DFT results

According to PET-MAD-S 1.6 (machine-learned potential), InTaO$_4$ (indium tantalate) [C2/m, no. 12] (+1.5% uniaxial strain along [010]) has a volume of 14.3 Å³ per atom. Experimentally, unstrained InTaO4 (P2/c) has a volume of 11.98 Å³/atom (diffraction).

At the r2SCAN+rVV10 level, h-BN [P63/mmc] (at 6 GPa) shows a volumetric strain of -9.469 %.

According to PBEsol, TaW4 [I4/mmm] has a formation energy of -0.08 eV atom⁻¹.

At the revTPSS level, Mg$_3$CdO$_4$ [P-6m2, no. 187] shows a harmonic mean of the directional hole effective masses of 1.027 m_0.